[harmonic phonons (r2SCAN, with PBEsol+U's Born charges)] alpha-manganese molybdate [C2/m, No. 12]: lowest optical phonon at Γ (negative if imaginary) by r2SCAN = 20 cm⁻¹, highest phonon at Γ without the LO shift by r2SCAN = 932 cm⁻¹, lowest phonon among the waves that double the cell (negative if imaginary) by r2SCAN = -41 cm⁻¹, most imaginary phonon (negative, or 0 if there is none) by r2SCAN = -41 cm⁻¹, top of the phonon spectrum by r2SCAN = 974 cm⁻¹ [experiment: highest zone-centre phonon 944 cm⁻¹ (powder, Raman spectroscopy)]
[r2SCAN, harmonic] tetragonal Hf₂RbN₃ [I4/mmm, No. 139]: lowest optical phonon at Γ (negative if imaginary) by r2SCAN = 120 cm⁻¹, highest phonon at Γ without the LO shift by r2SCAN = 795 cm⁻¹, lowest phonon among the waves that double the cell (negative if imaginary) by r2SCAN = 66 cm⁻¹, most imaginary phonon (negative, or 0 if there is none) by r2SCAN = 0 cm⁻¹, top of the phonon spectrum by r2SCAN = 934 cm⁻¹, mean phonon frequency by r2SCAN = 319 cm⁻¹